First-principles data

When rhombohedral ordered Cd0.25Mg0.75O [R3m, #160] is calculated with HISS, the calculated electronic band gap is 3.38 eV.
We ran HSE06 on rhombohedral ordered Sn0.25Ge0.625Si0.125 [R3m, #160] and found that its calculated electronic band gap is 0.00 eV.
We ran HSE06 on hexagonal intermetallic Pt5Al [P-62m, #189] (on the lattice of Pt5In) and found that its calculated electronic band gap is 0.00 eV.
When tetragonal silver ferrite [I-42d, #122] is calculated with HISS, the calculated electronic band gap is 2.94 eV. When AgFeO2 (3-layer polytype, R-3m) is measured, the optical gap is 1.82 eV (powder, diffuse reflectance).
We ran rSCAN on hexagonal lithium copper sulfide LiCuS [P63/mmc, #194] and found that its calculated electronic band gap is 1.38 eV. Measurements on LiCuS (phase not stated) find an optical gap of 2.0 eV (assuming indirect transition, sputtered film, optical transmission and reflection).
When tetragonal yttrium rhodium nickel boride YRh2NiB [P4/mmm, #123] (-1% uniaxial strain along [100]) is calculated with HSE06, the calculated electronic band gap is 0.00 eV.
When trigonal AlCNSi [P3m1, #156] (-2.4% uniaxial strain along [11-20], other dimensions held) is calculated with HSE06, the calculated electronic band gap is 4.25 eV.
When orthorhombic iron tetrafluoride [Cmmm, #65] is calculated with r2SCAN (remark: not the ground state), the calculated electronic band gap is 0.96 eV.
When orthorhombic intermetallic Ti5Au [Cmmm, #65] is calculated with HSE06, the calculated electronic band gap is 0.00 eV.
When zinc-blende MgSe [F-43m] is calculated with HSE06, the calculated electronic band gap is 3.64 eV. Experiment gives MgSe (F-43m) a band gap of 4.05 eV (zinc blende, 300 K).
We ran HSEsol+SOC on hexagonal calcium nickel aluminum silicide Ca3NiAl3Si2 [P-62m, #189] and found that its calculated electronic band gap is 0.00 eV.
When orthorhombic Lu2SSe2 [Immm, #71] is calculated with LDA, the calculated electronic band gap is 0.51 eV.
When TiMo5 [Cmmm] is calculated with optPBE-vdW, the calculated electronic band gap is 0.00 eV.
We ran HSE06 on monoclinic AlAsGa2In2P4 [Cm, #8] and found that its calculated electronic band gap is 1.93 eV.
When monoclinic SbSnTe3 [P21/m, #11] (on the lattice of GeSbTe3) is calculated with r2SCAN+rVV10, the calculated electronic band gap is 0.00 eV.
We ran DD-PBE0+SOC on LiYBr4 [C2/m] and found that its calculated electronic band gap is 5.41 eV.
We ran LDA on MgZnZrTiN4 [P2/m] and found that its calculated electronic band gap is 0.69 eV.
When monoclinic Mg2SSe4TeZn4 [C2/m, #12] is calculated with HSE06 (remark: doubtful), the calculated electronic band gap is 0.25 eV.
When cubic palladium monosilicide [Pm-3m, #221] is calculated with TM, the calculated electronic band gap is 0.00 eV. Experiment gives PdSi (B31, Pnma) a band gap of 0 eV (a metal, no gap).
When tetragonal HfN2STi [I4mm, #107] (+0.5% biaxial strain in the (001) plane) is calculated with GLLB-SC, the calculated electronic band gap is 1.93 eV.
When Rb2CaCdF6 [Fm-3m] is calculated with AK13, the calculated electronic band gap is 7.66 eV.
When Mg2Si [Fm-3m] (+2% biaxial strain in the (111) plane) is calculated with HSE06, the calculated electronic band gap is 0.47 eV. As measured, unstrained Mg2Si (Fm-3m) has a band gap of 0.78 eV (0 K).
When triclinic Ag2Cs2HfSSe3 [P1, #1] is calculated with PBEsol, the calculated electronic band gap is 1.89 eV.
When α-molybdenum ditelluride (-1% uniaxial strain along [0001]) is calculated with DD-r2SCANH, the calculated electronic band gap is 1.07 eV. Experiment gives unstrained MoTe2 (2H, P63/mmc) a band gap of 0.88 eV (300 K, infrared measurement at ambient conditions).